Computed values

compound; space group; case; method; remark; result; observed
Al4P2AsSb; Pmm2; -; PBEsol; doubtful; mean electronic relative permittivity 9.775; -
wurtzite ZnS; P63mc; -3% uniaxial strain along [1-100]; PBE; without LO-TO splitting; highest zone-center phonon frequency 325 cm⁻¹; unstrained ZnS (F-43m): highest zone-centre phonon 277.5 cm⁻¹ (16 K, Raman scattering)
NiPbC; F-43m; -; PBEsol; without LO-TO splitting; highest zone-center phonon frequency 212 cm⁻¹; -
Rb2DyCuCl6; Fm-3m; -; r²SCAN; -; largest spin moment on one atom 4.671 μB; -
MgCd3O4; P3m1; -; r²SCAN; -; "elastic constant C33 159.8 GPa; elastic constant C44 18.23 GPa"; -
Co2P2S3Se3; R3; -; r2SCAN+rVV10; -; "density 4.486 g/cm³; mean distance to the nearest neighbour 2.221 Å; lattice constant a 5.973 Å; lattice constant c 18.43 Å; mean distance from the Co site to its 6 nearest neighbours 2.349 Å"; -
CdGa2GeN4; I-4; -; SevenNet-l3i5 (machine-learned potential); -; elastic constant C44 108.4 GPa; -
PbTiO3; Amm2; +1.5% biaxial strain in the (001) plane; PBE; -; volume 13.3 Å³ per atom; unstrained PbTiO3 (P4mm): volume 12.63 Å³/atom (diffraction)